* scandium orthoniobate [P$\bar{4}$m2, No. 115]: PBE (remark: doubtful) mean electron effective mass 0.64 electron masses
* Li$_2$ZnO$_2$ [P2$_1$/c, No. 14]: MACE-MPA-0 (machine-learned potential) lowest optical phonon at the zone centre (negative if imaginary) 34.81 cm⁻¹
* SiGe [P3m1, No. 156], +1% [0001] uniaxial strain: Tersoff (force field) energy relative to the unstrained cell 1.050 meV/atom, uniaxial stress, positive in tension 1.585 GPa
* NbWTe4 [P-6m2], +3.6% uniaxial strain along [1-100]: LAK density of states within about 0.2 eV of the Fermi level 0.506 states/eV per atom
* L12 FeNi3 [Pm-3m], +0.5% uniaxial strain along [001]: optB88-vdW (remark: doubtful) mean Fermi velocity 2.950 10⁵ m/s
* MnFe$_3$ [C2/m, No. 12], [001] axis strained by +4.5%, remaining dimensions unchanged: RPBE density of states within about 0.4 eV of the Fermi level 1.161 states/eV per atom, largest spin moment on one atom 2.248 μB
* ZrSiO4 [I41/amd], +0.75% biaxial strain in the (001) plane: PET-OMat-S (machine-learned potential) energy relative to the unstrained cell 1.294 meV/atom, mean in-plane stress, positive in tension 2.425 GPa
* CdZn$_3$SSe$_3$ [R3m, No. 160]: WC mean electron effective mass 0.10 electron masses
* YVO$_3$ [Imma, No. 74], +2% [010] uniaxial strain: PBE net magnetic moment 0.40 μB per atom
* gallia [R$\bar{3}$, No. 148]: MACE-MPA-0 (machine-learned potential) formation energy -1.93 eV per atom [measured: Ga2O3 (β, C2/m): formation enthalpy -260.3 kcal/mol, or -2.258 eV/atom (298 K)]
* Hf$_2$CN [C2/m, No. 12], C2/m ordering: LDA density of states within about 0.4 eV of the Fermi level 0.209 states/eV per atom
* InGa$_3$S$_4$ [P3m1, No. 156]: PBE+D3(BJ) volume 22.7 Å³ per atom
* Sc$_2$YAlO$_6$ [R3, No. 146]: LDA volume 10.9 Å³ per atom
* Zr$_2$TiNbC$_2$Si$_2$ [Pmm2, No. 25], +1.6% biaxial strain parallel to (010): PBEsol theoretical band gap 0.00 eV
* TiCoCuAl [Pmm2, No. 25]: PBEsol density of states within about 0.2 eV of the Fermi level 0.748 states/eV per atom, mean Fermi velocity 3.166 10⁵ m/s
* VCuI$_2$F [P2/m, No. 10]: LDA density of states within about 0.2 eV of the Fermi level 0.711 states/eV per atom, spin polarisation near the Fermi level 90.89 %, largest spin moment on one atom 2.513 μB
* hafnium zirconate [Pmmn, No. 59]: PBE volume 11.4 Å³ per atom
* L12 Ni$_3$Mn: PBE density of states within about 0.2 eV of the Fermi level 1.007 states/eV per atom, spin polarisation near the Fermi level 8.05 %, largest spin moment on one atom 3.039 μB [measured: ordered moment 3.18 μB (powder, for Mn, ordered, W = 0.905, neutron diffraction)]
* PTaBr8 [P2/m]: r2SCAN+D3(BJ)-ATM volume 29.3 Å³ per atom
* CaB6 [Pm-3m]: PBEsol volume 10.0 Å³ per atom [measured: volume 10.21 Å³/atom (diffraction)]
* ScAsO4 [I41/a]: PBEsol volume 10.3 Å³ per atom
* cubic SrRuO3 [Pm-3m]: LDA (remark: doubtful) density of states within about 0.2 eV of the Fermi level 0.733 states/eV per atom, largest spin moment on one atom 0.785 μB [measured: SrRuO3 (Pnma): ordered moment 1.4 μB (for Ru, neutron powder diffraction)]
* Al$_2$AsBi [P3m1, No. 156]: PBEsol lowest optical phonon at the zone centre (negative if imaginary) 40.76 cm⁻¹
* Sr$_2$TiNbO$_6$ [P4/mmm, No. 123], +3% biaxial strain parallel to (001), zero out-of-plane strain: revTPSS density of states within about 0.2 eV of the Fermi level 0.232 states/eV per atom